Computed values

At the LDA level, HfPtSe2Te2 in P2/m, No. 10 (remark: doubtful: it includes the strain energy of another functional's geometry) shows an E_form of -0.6 eV per atom.

In the lab, BeS (F-43m) shows a formation enthalpy of -233 kJ/mol (298 K, thermochemical tables). At the SCAN level, wurtzite BeS in P63mc (remark: doubtful: it includes the strain energy of another functional's geometry) shows an E_form of -1.3 eV per atom.

According to PET-OMAD-S (machine-learned potential), stannite Cu2ZnGeS4 in I-42m has an E_form of -0.5 eV per atom.

At the SevenNet-0 (machine-learned potential) level, Sn5Ga3 in R-3m, No. 166 (remark: doubtful: it relaxed to a cell whose proportions differ from the given one's by over 8%) shows an E_form of 0.0 eV per atom.

According to PET-OMat-S (machine-learned potential), AgCrSSe in R3m has an E_form of -0.4 eV per atom.

At the r2SCAN level, L12 Nb3Si shows an E_form of -0.3 eV per atom.

According to PET-OMat-S (machine-learned potential), Ni2ZnC in Fm-3m, No. 225 has an E_form of 0.8 eV per atom.

According to PW91, Hf2SeTe3 in Pm, No. 6 has an E_form of -1.0 eV per atom.

At the PBEsol level, Zn4S2SeTe in P3m1, No. 156 shows an E_form of -0.6 eV per atom.

According to r2SCAN, ScTiN2 in P4/mmm, No. 123 has an E_form of -2.0 eV per atom.

At the PBEsol level, Na6GeSe in P-6m2 shows an E_form of -0.4 eV per atom.

According to r2SCAN+rVV10, LuGa2AlSe6 in R3, No. 146 (remark: doubtful: it includes the strain energy of another functional's geometry) has an E_form of -0.9 eV per atom.

At the PET-OMat-S (machine-learned potential) level, TiNbC2 in Fd-3m, No. 227 shows an E_form of -0.7 eV per atom.

At the MACE-MPA-0 (machine-learned potential) level, Hg4SSe2Te in P3m1, No. 156 shows an E_form of -0.2 eV per atom.

At the RPBE level, PdCu5Sn2 in Pmm2 (remark: doubtful: it includes the strain energy of another functional's geometry) shows an E_form of -0.1 eV per atom.

According to r2SCAN, Sn2SSe3 in P3m1 (remark: doubtful: it includes the strain energy of another functional's geometry) has an E_form of -0.4 eV per atom.

According to PBEsol, Mo3IrPt2Si3 in P3m1 (remark: doubtful: it includes the strain energy of another functional's geometry) has an E_form of -0.2 eV per atom.

At the WC level, Ta2NbCo9 in R3m, No. 160 (remark: doubtful: it includes the strain energy of another functional's geometry) shows an E_form of -0.3 eV per atom.

At the MACE-MPA-0 (machine-learned potential) level, Zr2MoSnTe8 in P2/m, No. 10 (remark: doubtful: it relaxed to a cell whose proportions differ from the given one's by over 8%) shows an E_form of -0.5 eV per atom.

According to LDA, Pb2SnTiO6 in P4mm, No. 99 (remark: doubtful: it includes the strain energy of another functional's geometry) has an E_form of -2.2 eV per atom.

According to rev-vdW-DF2, WAg in Pmma, No. 51 has an E_form of 0.7 eV per atom.

As measured, BN (P63/mmc) has a formation enthalpy of -254.4 kJ/mol (hexagonal, 298 K). According to r2SCAN, h-BN in P63/mmc (remark: doubtful: it includes the strain energy of another functional's geometry) has an E_form of -1.4 eV per atom.

In the lab, GeBi4Te7 (P-3m1) shows a formation enthalpy of -191 kJ/mol, or -0.165 eV/atom. According to LDA, GeBi4Te7 in P-3m1, No. 164 has an E_form of -0.2 eV per atom.

At the PET-OMat-S (machine-learned potential) level, GdB3C3 in R3m, No. 160 shows an E_form of -0.1 eV per atom.